Computed values

Crystal	Space group	Case	Functional	Remark	Result	experiment
BaPdBi₂	Cmcm, orthorhombic	using the BaPdSb₂ cell parameters	vdW-DF-cx	-	density of states within about 0.2 eV of the Fermi level 0.302 states/eV per atom	-
Ba₄Pd₂Au	R-3m, rhombohedral	using the Ca₄Pd₂Au cell parameters	vdW-DF-C09	-	density of states within about 0.2 eV of the Fermi level 0.347 states/eV per atom	-
NiCu3Ru5	Imm2	-	BEEF-vdW	-	density of states within about 0.2 eV of the Fermi level 0.991 states/eV per atom	-
Ti₅NbC₃	P31m, trigonal	-	SCAN+rVV10	-	density of states within about 0.2 eV of the Fermi level 0.797 states/eV per atom	-
Sn₃Si₄C₃	R3m, rhombohedral	-	r2SCAN meta-GGA	doubtful	density of states within about 0.2 eV of the Fermi level 0.137 states/eV per atom	-
Ca₂AgPd₃Al₄	P-4m2, tetragonal	-	r2SCAN meta-GGA	-	density of states within about 0.2 eV of the Fermi level 0.520 states/eV per atom	-
PtTi4Al5	P4/m	+1.2% uniaxial strain along [001]	BLYP	-	density of states within about 0.2 eV of the Fermi level 0.606 states/eV per atom	-
Ti2InAl	P4/mmm	-0.8% biaxial strain in the (100) plane	HSE06 hybrid DFT	-	density of states within about 0.2 eV of the Fermi level 0.541 states/eV per atom; mean Fermi velocity 4.285 10⁵ m/s; energy relative to the unstrained cell 1.517 meV/atom; mean in-plane stress, positive in tension -1.902 GPa	-
Sc₂Rh₄GaAl	P4/mmm, tetragonal	-	rev-vdW-DF2	-	density of states within about 0.2 eV of the Fermi level 0.143 states/eV per atom	-
Ti₆CuTe₂	P-62m, hexagonal	using the Zr₆CuTe₂ cell parameters	r2SCAN meta-GGA	-	density of states within about 0.2 eV of the Fermi level 0.848 states/eV per atom	-
HNiTe₂	Pmn2₁, orthorhombic	-	rev-vdW-DF2	-	density of states within about 0.2 eV of the Fermi level 0.347 states/eV per atom	-
Fe₄RhPd₂Ni	P4/mmm, tetragonal	-	AM05	-	density of states within about 0.2 eV of the Fermi level 0.864 states/eV per atom; spin polarisation near the Fermi level -28.01 %; largest spin moment on one atom 2.752 μB	-
Y2C electride	R-3m	+3.6% shear strain between [0001] and [11-20]	revTPSS	-	density of states within about 0.2 eV of the Fermi level 0.904 states/eV per atom; mean Fermi velocity 2.087 10⁵ m/s	-
UCo₂Ni₂Pb	Imm2, orthorhombic	-	DFT (PBEsol)	doubtful: the average over energy may be far from the value at the Fermi level itself, and can even change the other way	density of states within about 0.2 eV of the Fermi level 1.147 states/eV per atom	-
Hf5C3P2	R-3m	-	SOGGA	-	density of states within about 0.2 eV of the Fermi level 0.329 states/eV per atom	-
AuInTeSe	P4mm	-	DFT-LDA	-	density of states within about 0.2 eV of the Fermi level 0.425 states/eV per atom	-
WPt₅	P4/mmm, tetragonal	under an applied pressure of 15 GPa	vdW-DF3-opt1	-	density of states within about 0.2 eV of the Fermi level 1.128 states/eV per atom	-
Ba₂MoAgO₆	C2/m, monoclinic	-	r²SCAN-L	-	density of states within about 0.2 eV of the Fermi level 0.340 states/eV per atom	-
TiPt₂Al	P4/mmm, tetragonal	(001)-plane biaxial strain: -1%	HSE06 hybrid DFT	-	density of states within about 0.2 eV of the Fermi level 0.316 states/eV per atom; mean Fermi velocity 6.114 10⁵ m/s; energy relative to the unstrained cell 3.748 meV/atom; mean in-plane stress, positive in tension -3.938 GPa	-
Np	P4/nmm, tetragonal	-	HSE06 hybrid DFT	-	density of states within about 0.2 eV of the Fermi level 1.001 states/eV per atom; mean Fermi velocity 3.389 10⁵ m/s; energy relative to the Pnma structure 152.1 meV/atom	-
NbSnPtS₆	P3m1, trigonal	under an applied pressure of 2 GPa	TM	-	density of states within about 0.2 eV of the Fermi level 0.266 states/eV per atom	-
Fe₅Si	P-62m, hexagonal	using the Ni₅Si cell parameters	MVS	-	density of states within about 0.2 eV of the Fermi level 0.851 states/eV per atom; spin polarisation near the Fermi level -64.93 %; largest spin moment on one atom 2.546 μB	-
Sr₂FeTaO₆	P4/mmm, tetragonal	-	LAK	-	density of states within about 0.2 eV of the Fermi level 0.106 states/eV per atom; spin polarisation near the Fermi level -62.48 %; largest spin moment on one atom 4.149 μB	-
Y₄Ag₂ZnGa	R-3m, rhombohedral	-	HSEsol	-	density of states within about 0.2 eV of the Fermi level 0.511 states/eV per atom	-
TaPd₂Cu	P4/mmm, tetragonal	using the TaAu₂Cu cell parameters	PBEsol+SOC	-	density of states within about 0.2 eV of the Fermi level 0.624 states/eV per atom; mean Fermi velocity 4.313 10⁵ m/s	-
delafossite CuMnO₂	R-3m, rhombohedral	-	r2SCAN meta-GGA	-	density of states within about 0.2 eV of the Fermi level 0.403 states/eV per atom; mean Fermi velocity 2.074 10⁵ m/s; spin polarisation near the Fermi level 100 %; largest spin moment on one atom 3.881 μB	CuMnO2 (triclinic, magnetically ordered, P-1): ordered moment = 3.05 μB (powder, for Mn, earlier neutron diffraction)
rutile VO₂	P4₂/mnm, tetragonal	under uniaxial strain of -2.25% in the [110] direction	MN15-L	-	density of states within about 0.2 eV of the Fermi level 0.422 states/eV per atom; spin polarisation near the Fermi level 100 %; largest spin moment on one atom 1.269 μB	-
FeCoNi5	Imm2	-	r2SCAN meta-GGA	-	density of states within about 0.2 eV of the Fermi level 0.996 states/eV per atom; spin polarisation near the Fermi level -71.13 %; largest spin moment on one atom 2.876 μB	-
α′-Ag₃In	Pm-3m, cubic	-	vdW-DF2	-	density of states within about 0.2 eV of the Fermi level 0.349 states/eV per atom; mean Fermi velocity 11.09 10⁵ m/s	-
AuSnBi	C2, monoclinic	-	DFT (PBEsol)	-	density of states within about 0.2 eV of the Fermi level 0.443 states/eV per atom	-
MgInSnPb	P4mm, tetragonal	-	DFT (PBEsol)	-	density of states within about 0.2 eV of the Fermi level 0.420 states/eV per atom; shear modulus (Hill average) 11.46 GPa; Young's modulus (Hill average) 31.72 GPa; elastic constant C11 67.88 GPa; elastic constant C12 35.17 GPa; elastic constant C13 37.52 GPa	-
ε-Au₃In	-	(001) biaxial strain, ε∥ = +2.25%, ε⊥ = 0	r2SCAN meta-GGA	-	density of states within about 0.2 eV of the Fermi level 0.311 states/eV per atom; mean in-plane stress, positive in tension 5.381 GPa	-